Calculated properties

r²SCAN, with the LDA for the positron run on breithauptite (NiSb) [P63/mmc] finished: positron lifetime in the perfect crystal = 147 ps
r2SCAN run on LiBeVO₄ [I-4] finished: volume = 11 Å³/atom
B3LYP run on Ca₂₇PdC₂₇Se₈ [P-6m2] finished: calculated band gap with spin-orbit coupling = 2.21 eV, density = 2.90 g/cm³, energy above competing phases = 86 meV/atom
r2SCAN run on ReAl₂ [I4/mmm] finished: lead of parallel spins over the best other order = 12 meV per magnetic atom
HSE06 run on Zn₂ZrTiN₄ [Pc] finished: calculated least direct gap = 2.97 eV, calculated band gap with spin-orbit coupling = 2.95 eV, density = 5.58 g/cm³, energy above competing phases = 10 meV/atom
r2SCAN run on Pb3CdRu4O14 [C2], (111) surface finished: surface energy = 0.9 J/m2
an estimate of Ce³⁺'s light (PBEsol ΔSCF and a learned potential's force constants) run on RbGdSi(CN₂)₄ [I-4] finished: estimated Stokes shift of Ce³⁺ = 0.32 eV, estimated width of each of Ce³⁺'s two emission bands at 300 K = 234 meV
r2SCAN run on Ta₄N₅ (130) [I4/m] finished: surface energy = 1.6 J/m2